Relaxed structures from a DFT study of interstitial Pt in BAs (F-43m)

They can include metastable forms and reference structures, such as a clean host or a free molecule. Learned potentials proposed many of the starting structures, and made any amorphous part.

A periodic cell (As27B27Pt, charge +4, net moment 2 μB), relaxed in HSE06:
55
Lattice="-7.1767 0 7.1767 0 7.1767 7.1767 -7.1767 7.1767 0" pbc="T T T"
B -2.355 2.353 0.032
B -4.813 4.823 0.035
B -0.039 2.329 2.332
B -4.84 7.139 2.337
B -4.78 2.394 2.388
As -3.587 3.588 3.596
As -5.985 5.965 3.593
As -8.384 8.366 3.594
B -5.075 9.273 4.561
B -7.182 7.168 4.749
B -4.801 0.021 4.807
B -7.154 2.372 4.806
B -2.395 2.397 4.771
B -4.779 4.778 4.771
B -0.029 4.807 4.815
B -9.447 4.89 4.817
B -2.373 7.15 4.813
As -5.971 3.591 5.985
As -8.31 6.041 6.042
As -3.588 5.968 5.982
As -6.006 8.342 6.029
As -10.759 8.382 5.985
As -8.383 10.764 5.984
B -4.798 2.377 7.149
B -7.152 4.78 7.175
B -2.383 4.791 7.154
B -9.57 7.199 7.176
B -4.754 7.17 7.165
B -7.178 9.598 7.164
As -13.165 8.36 8.343
As -10.765 10.76 8.291
As -8.356 3.611 8.387
As -10.745 5.996 8.39
As -5.983 6.012 8.359
As -8.337 8.369 8.36
As -3.593 8.376 8.386
As -5.974 10.758 8.384
As -8.372 13.153 8.359
B -4.797 4.804 9.491
B -2.368 7.185 9.529
B -9.549 9.55 9.498
B -7.165 11.979 9.529
B -9.564 4.789 9.572
B -7.166 7.183 9.574
As -10.717 8.203 10.705
As -13.338 10.809 10.711
As -8.369 5.986 10.775
As -5.974 8.378 10.776
As -8.266 10.76 10.778
As -10.767 13.269 10.778
Pt -10.889 10.676 11.138
As -8.367 8.37 13.159
As -13.154 13.16 13.16
As -10.565 10.961 13.449
B -7.182 7.168 14.336

A periodic cell (As27B27Pt, charge +3, net moment 1 μB), relaxed in HSE06 with forces of up to 0.25 eV/Å left:
55
Lattice="-7.1767 0 7.1767 0 7.1767 7.1767 -7.1767 7.1767 0" pbc="T T T"
B -7.165 7.161 0.003
B -2.336 2.341 0.059
B -4.792 4.836 0.085
B -2.35 0.022 2.365
B -4.768 2.401 2.42
B -7.148 4.794 2.399
B -2.383 4.786 2.426
B -4.799 7.133 2.381
B -7.214 9.487 2.354
As -3.578 3.593 3.618
As -5.967 5.967 3.614
As -8.38 8.362 3.625
B -4.932 9.25 4.612
B -4.79 0.046 4.828
B -7.149 2.387 4.817
B -4.774 4.78 4.803
B -0.049 4.822 4.838
B -9.422 4.852 4.805
B -7.173 7.165 4.779
B -2.377 7.152 4.822
B -9.563 9.577 4.801
As -5.965 3.593 6.006
As -3.583 5.972 6.004
As -10.752 8.394 6.013
As -5.999 8.358 6.032
As -8.385 10.769 6.014
As -8.325 6.032 6.057
B -7.15 4.782 7.199
B -9.561 7.204 7.206
B -4.754 7.18 7.183
B -11.969 9.562 7.182
B -7.162 9.604 7.189
B -9.562 11.972 7.189
As -10.76 10.755 8.336
As -8.351 3.607 8.409
As -10.736 6.006 8.424
As -5.984 6.025 8.382
As -13.143 8.347 8.373
As -8.344 8.391 8.395
As -3.59 8.377 8.406
As -5.963 10.766 8.414
As -8.355 13.145 8.386
B -4.806 4.799 9.488
B -7.166 7.192 9.599
B -9.558 9.574 9.578
As -10.72 8.23 10.728
As -13.423 10.83 10.7
As -8.375 5.999 10.792
As -5.972 8.391 10.792
As -8.281 10.751 10.781
As -10.747 13.332 10.795
Pt -11.127 10.93 11.262
As -8.354 8.365 13.17
As -13.132 13.153 13.175
As -10.564 10.949 13.512

A periodic cell (As27B27Pt, charge +2), relaxed in DD-RSH-CAM with forces of up to 0.31 eV/Å left:
55
Lattice="-7.1767 0 7.1767 0 7.1767 7.1767 -7.1767 7.1767 0" pbc="T T T"
B -2.362 2.351 0.025
B -4.799 4.797 0.052
B -2.353 0.045 2.321
B -4.783 2.402 2.41
B -7.167 4.792 2.406
B -2.4 4.784 2.408
B -4.795 7.163 2.403
As -3.594 3.596 3.597
As -5.981 5.98 3.597
As -8.36 8.382 3.618
B -4.799 0.077 4.843
B -7.173 2.385 4.802
B -2.401 2.41 4.797
B -9.453 4.811 4.845
B -4.789 4.787 4.791
B -0.074 4.808 4.838
B -7.165 7.178 4.793
B -2.396 7.173 4.803
B -4.819 9.463 4.816
As -5.985 3.593 5.974
As -8.337 6.02 6.048
As -3.599 5.981 5.977
As -10.76 8.405 6.012
As -5.996 8.352 6.047
As -8.4 10.768 6.016
B -4.81 2.372 7.144
B -7.181 4.772 7.178
B -2.392 4.805 7.158
B -9.579 7.189 7.207
B -4.773 7.168 7.189
B -7.185 9.58 7.206
B -7.167 14.33 7.171
As -10.727 10.703 8.24
As -8.393 3.601 8.365
As -10.767 5.988 8.398
As -6.018 6.009 8.368
As -13.145 8.348 8.356
As -8.365 8.366 8.4
As -3.602 8.387 8.376
As -5.99 10.767 8.4
As -8.361 13.138 8.367
B -4.859 4.67 9.241
B -7.218 2.353 9.478
B -7.177 7.174 9.612
B -9.575 9.567 9.579
As -8.398 5.984 10.779
As -10.77 8.323 10.763
As -5.978 8.392 10.777
As -8.322 10.762 10.767
As -13.462 10.612 10.89
Pt -11.233 11.293 10.947
As -10.561 13.503 10.944
As -8.363 8.356 13.156
As -13.137 13.138 13.155
As -10.748 10.764 13.333

A periodic cell (As27B27Pt, charge +1, net moment 1 μB), relaxed in DD-RSH-CAM with forces of up to 0.24 eV/Å left:
55
Lattice="-7.1767 0 7.1767 0 7.1767 7.1767 -7.1767 7.1767 0" pbc="T T T"
B -2.345 2.342 0.043
B -4.795 4.792 0.05
B -2.349 0.046 2.332
B -0.056 2.318 2.324
B -4.781 2.401 2.406
B -7.165 4.792 2.406
B -2.397 4.78 2.405
B -4.793 7.163 2.406
As -3.594 3.595 3.597
As -5.985 5.985 3.601
As -8.371 8.371 3.599
B -4.799 0.073 4.83
B -7.164 2.387 4.805
B -2.4 2.4 4.793
B -4.79 4.787 4.795
B -0.065 4.802 4.81
B -7.175 7.184 4.799
B -2.393 7.167 4.803
B -4.783 9.471 4.841
B -9.429 4.797 4.878
As -5.986 3.598 5.986
As -8.341 6.019 6.042
As -3.603 5.987 5.982
As -10.768 8.401 6.005
As -5.998 8.375 6.015
As -8.398 10.772 5.999
B -4.804 2.372 7.154
B -7.175 4.796 7.193
B -2.408 4.794 7.17
B -9.581 7.192 7.206
B -4.786 7.186 7.184
B -7.189 9.586 7.197
B -7.162 14.315 7.166
As -10.771 10.728 8.274
As -8.374 3.592 8.37
As -10.768 5.987 8.393
As -6.004 6.023 8.371
As -13.15 8.341 8.353
As -8.375 8.381 8.391
As -3.594 8.381 8.372
As -5.99 10.769 8.393
As -8.368 13.136 8.366
B -4.97 4.638 9.326
B -7.184 7.188 9.599
B -9.581 9.576 9.585
As -8.397 5.992 10.771
As -10.765 8.323 10.772
As -5.982 8.393 10.775
As -13.429 10.697 10.76
As -8.314 10.764 10.773
As -10.596 13.48 10.902
Pt -11.16 11.265 10.992
As -13.132 13.129 13.137
As -8.356 8.353 13.156
As -10.732 10.738 13.35

A periodic cell (As27B27Pt), relaxed in DD-RSH-CAM with forces of up to 0.29 eV/Å left:
55
Lattice="-7.1767 0 7.1767 0 7.1767 7.1767 -7.1767 7.1767 0" pbc="T T T"
B -0.039 0.074 0.075
B -2.325 2.323 0.054
B -4.573 4.625 0.192
B -4.76 2.377 2.415
B -0.04 2.362 2.363
B -7.141 4.793 2.393
As -3.577 3.607 3.565
As -5.955 5.995 3.572
As -8.379 8.365 3.59
B -4.773 0.094 4.754
B -7.161 2.402 4.785
B -2.394 2.41 4.774
B -9.502 4.794 4.779
B -4.768 4.795 4.777
B -7.155 7.179 4.773
Pt -5.637 11.307 5.693
As -5.966 3.603 5.963
As -8.344 6 5.963
As -3.57 5.994 5.956
As -5.952 8.344 5.955
As -10.751 8.403 5.96
As -8.426 10.792 5.961
B -9.553 7.199 7.147
B -4.777 2.409 7.171
B -7.164 4.789 7.167
B -2.391 4.805 7.176
B -4.764 7.174 7.167
B -7.15 9.586 7.16
As -10.748 6.02 8.345
As -5.967 5.994 8.342
As -8.354 8.394 8.338
As -10.746 10.782 8.348
As -8.367 3.6 8.364
As -3.577 8.348 8.384
As -13.148 8.395 8.376
As -5.933 10.738 8.442
As -8.36 13.153 8.378
B -9.583 4.813 9.535
B -4.769 4.793 9.518
B -7.161 7.197 9.54
B -9.544 9.588 9.549
B -11.944 7.192 9.557
B -9.576 14.319 9.6
As -13.148 10.722 10.572
As -8.403 6.015 10.682
As -10.725 8.37 10.725
As -5.966 8.402 10.732
As -8.34 10.777 10.739
As -10.789 13.134 10.796
B -7.33 4.88 11.893
B -9.551 7.188 11.941
B -11.897 9.499 11.922
As -13.361 13.529 13.011
As -8.363 8.382 13.157
As -10.526 10.688 13.171

A periodic cell (As27B27Pt, charge +4, net moment 2 μB), relaxed in DD-RSH-CAM:
55
Lattice="-7.1767 0 7.1767 0 7.1767 7.1767 -7.1767 7.1767 0" pbc="T T T"
B -2.357 2.351 0.03
B -4.815 4.821 0.033
B -0.04 2.329 2.33
B -4.841 7.138 2.337
B -4.781 2.393 2.388
As -3.587 3.587 3.597
As -5.985 5.966 3.594
As -8.383 8.367 3.595
B -5.075 9.273 4.562
B -4.8 0.021 4.806
B -7.154 2.373 4.805
B -2.394 2.397 4.771
B -4.779 4.778 4.771
B -0.029 4.806 4.814
B -9.445 4.893 4.818
B -7.181 7.169 4.75
B -2.374 7.15 4.812
As -5.971 3.591 5.985
As -8.309 6.043 6.044
As -3.588 5.968 5.982
As -6.005 8.343 6.032
As -10.759 8.382 5.985
As -8.382 10.764 5.984
B -4.796 2.378 7.149
B -7.152 4.78 7.175
B -2.383 4.791 7.153
B -9.57 7.199 7.177
B -4.754 7.169 7.167
B -7.178 9.598 7.165
As -13.164 8.361 8.342
As -10.765 10.76 8.293
As -8.358 3.611 8.386
As -10.745 5.994 8.389
As -5.984 6.011 8.36
As -8.337 8.369 8.36
As -3.594 8.375 8.387
As -5.974 10.758 8.385
As -8.372 13.153 8.359
B -4.797 4.805 9.491
B -2.367 7.186 9.529
B -9.548 9.549 9.498
B -7.165 11.979 9.529
B -9.565 4.788 9.571
B -7.167 7.183 9.574
As -10.718 8.204 10.705
As -13.336 10.808 10.711
As -8.37 5.986 10.774
As -5.975 8.377 10.777
As -8.267 10.761 10.779
As -10.766 13.268 10.778
Pt -10.888 10.677 11.14
As -8.367 8.37 13.158
As -13.154 13.16 13.158
As -10.568 10.958 13.448
B -7.181 7.167 14.335

A periodic cell (As27B27Pt, charge +3, net moment 1 μB), relaxed in DD-RSH-CAM with forces of up to 0.22 eV/Å left:
55
Lattice="-7.1767 0 7.1767 0 7.1767 7.1767 -7.1767 7.1767 0" pbc="T T T"
B -2.338 2.338 0.057
B -4.793 4.832 0.083
B -2.349 0.023 2.364
B -4.768 2.4 2.42
B -7.148 4.793 2.4
B -2.383 4.786 2.425
B -4.798 7.134 2.381
B -7.214 9.487 2.353
As -3.578 3.593 3.618
As -5.967 5.968 3.615
As -8.378 8.363 3.625
B -4.936 9.252 4.615
B -4.788 0.044 4.826
B -7.149 2.388 4.816
B -4.774 4.78 4.803
B -0.048 4.82 4.836
B -9.422 4.856 4.805
B -7.172 7.166 4.781
B -2.378 7.152 4.821
B -9.562 9.577 4.801
As -5.965 3.593 6.006
As -3.584 5.972 6.005
As -10.752 8.394 6.013
As -5.999 8.359 6.036
As -8.385 10.77 6.014
As -8.325 6.033 6.059
B -7.15 4.782 7.199
B -9.562 7.204 7.207
B -4.754 7.18 7.184
B -11.967 9.562 7.182
B -7.163 9.604 7.191
B -9.562 11.971 7.19
B -7.164 14.337 7.179
As -10.761 10.756 8.338
As -8.352 3.607 8.408
As -10.737 6.004 8.422
As -5.984 6.024 8.383
As -13.141 8.347 8.372
As -8.346 8.391 8.396
As -3.59 8.377 8.406
As -5.964 10.766 8.415
As -8.355 13.145 8.386
B -4.806 4.802 9.489
B -7.167 7.192 9.598
B -9.558 9.574 9.578
As -10.721 8.234 10.73
As -13.42 10.827 10.699
As -8.375 5.998 10.792
As -5.972 8.39 10.792
As -8.283 10.752 10.783
As -10.745 13.332 10.791
Pt -11.126 10.93 11.263
As -8.353 8.364 13.169
As -13.131 13.153 13.174
As -10.564 10.946 13.509

A periodic cell (As27B27Pt), relaxed in HSE06 with forces of up to 0.21 eV/Å left:
55
Lattice="-7.1767 0 7.1767 0 7.1767 7.1767 -7.1767 7.1767 0" pbc="T T T"
B -2.315 2.33 0.091
B -4.795 4.791 0.063
B -2.351 0.042 2.366
B -0.047 2.349 2.362
B -4.789 2.402 2.409
B -7.177 4.795 2.416
B -2.401 4.791 2.411
B -4.794 7.178 2.421
As -3.601 3.602 3.597
As -5.996 5.996 3.605
As -8.381 8.38 3.591
B -4.809 0.06 4.803
B -7.168 2.393 4.81
B -2.404 2.407 4.795
B -4.795 4.799 4.8
B -0.07 4.82 4.811
B -7.196 7.193 4.802
B -2.382 7.161 4.811
B -9.467 4.725 4.909
B -4.661 9.406 4.965
As -5.998 3.613 5.989
As -8.401 6.017 5.994
As -3.611 6.003 5.99
As -10.784 8.402 5.989
As -6.024 8.403 5.988
As -8.4 10.789 5.989
B -4.803 2.409 7.176
B -7.21 4.814 7.179
B -2.404 4.805 7.174
B -14.325 7.156 7.183
B -9.599 7.202 7.198
B -4.818 7.22 7.172
B -7.202 9.6 7.195
As -6.04 6.052 8.323
As -10.786 10.795 8.313
As -8.367 3.591 8.384
As -10.78 5.999 8.396
As -13.149 8.373 8.375
As -8.401 8.403 8.378
As -3.592 8.375 8.379
As -5.999 10.777 8.395
As -8.368 13.154 8.371
B -4.865 4.9 9.418
B -7.206 7.209 9.582
B -9.595 9.591 9.594
As -13.454 10.879 10.627
As -10.822 13.395 10.673
As -8.399 6.007 10.776
As -10.748 8.309 10.793
As -6.002 8.401 10.774
As -8.329 10.762 10.786
Pt -11.222 11.112 11.111
As -13.135 13.136 13.14
As -8.353 8.357 13.168
As -10.695 10.709 13.414

A periodic cell (As27B27Pt), relaxed in DD-RSH-CAM with forces of up to 0.13 eV/Å left:
55
Lattice="-7.1767 0 7.1767 0 7.1767 7.1767 -7.1767 7.1767 0" pbc="T T T"
B -7.15 7.152 0.004
B -2.324 2.329 0.089
B -4.793 4.79 0.059
B -2.349 0.043 2.365
B -0.046 2.348 2.362
B -4.788 2.403 2.41
B -7.178 4.796 2.417
B -2.401 4.79 2.41
B -4.795 7.178 2.42
As -3.601 3.603 3.598
As -5.996 5.996 3.605
As -8.38 8.379 3.591
B -4.811 0.063 4.807
B -7.166 2.39 4.809
B -2.405 2.406 4.795
B -4.797 4.799 4.801
B -0.067 4.817 4.81
B -7.196 7.195 4.802
B -2.386 7.166 4.811
B -9.45 4.72 4.921
B -4.69 9.433 4.945
As -6 3.611 5.99
As -8.397 6.019 5.997
As -3.61 6.002 5.99
As -10.786 8.4 5.99
As -6.021 8.401 5.992
As -8.4 10.787 5.991
B -4.803 2.406 7.174
B -7.21 4.816 7.179
B -2.405 4.805 7.174
B -9.598 7.201 7.198
B -4.816 7.215 7.175
B -7.201 9.598 7.198
As -6.043 6.049 8.329
As -10.789 10.791 8.309
As -8.37 3.593 8.38
As -10.779 5.998 8.396
As -13.151 8.37 8.373
As -8.401 8.402 8.38
As -3.592 8.373 8.38
As -5.999 10.778 8.396
As -8.369 13.153 8.371
B -4.878 4.883 9.414
B -7.207 7.208 9.585
B -9.593 9.593 9.593
As -13.437 10.845 10.655
As -10.823 13.415 10.674
As -8.4 6.006 10.776
As -10.754 8.319 10.793
As -6.002 8.4 10.774
As -8.324 10.76 10.789
Pt -11.183 11.15 11.085
As -13.134 13.134 13.14
As -8.355 8.357 13.169
As -10.704 10.703 13.4

A periodic cell (As27B27Pt, charge +1, net moment 1 μB), relaxed in r2SCAN:
55
Lattice="-7.1767 0 7.1767 0 7.1767 7.1767 -7.1767 7.1767 0" pbc="T T T"
B -2.358 2.344 0.043
B -0.061 0.061 0.052
B -4.689 4.755 0.159
B -0.059 2.326 2.338
B -4.773 2.381 2.41
B -7.171 4.79 2.401
As -3.587 3.593 3.583
As -5.973 5.981 3.582
As -8.385 8.347 3.585
B -0.241 4.601 4.556
B -4.75 0.087 4.761
B -7.172 2.401 4.786
B -2.419 2.368 4.758
B -9.524 4.793 4.769
B -4.78 4.787 4.782
B -7.169 7.167 4.775
B -4.744 9.488 4.767
As -5.977 3.594 5.971
As -8.357 5.986 5.969
As -3.586 5.985 5.968
As -5.973 8.331 5.972
As -10.738 8.399 5.976
As -8.469 10.728 5.962
B -4.783 2.402 7.17
B -7.172 4.784 7.169
B -2.396 4.795 7.16
B -9.549 7.185 7.162
B -4.772 7.171 7.173
B -7.168 9.568 7.168
As -5.977 5.989 8.345
As -10.746 10.771 8.345
As -8.375 3.591 8.364
As -10.714 6.009 8.396
As -13.155 8.383 8.377
As -8.355 8.378 8.365
As -3.591 8.357 8.382
As -5.97 10.755 8.442
As -8.374 13.144 8.371
B -4.769 4.796 9.498
B -9.565 4.787 9.568
B -11.955 7.177 9.568
B -7.155 7.181 9.559
B -9.556 9.577 9.556
B -9.582 14.323 9.581
As -13.151 10.694 10.51
As -8.377 6.013 10.736
As -10.737 8.361 10.739
As -8.36 10.769 10.75
As -5.977 8.391 10.756
As -10.785 13.136 10.777
B -9.564 7.178 11.959
Pt -12.918 11.335 12.766
As -8.374 8.381 13.151
As -10.588 10.72 13.159
As -13.014 13.527 13.346
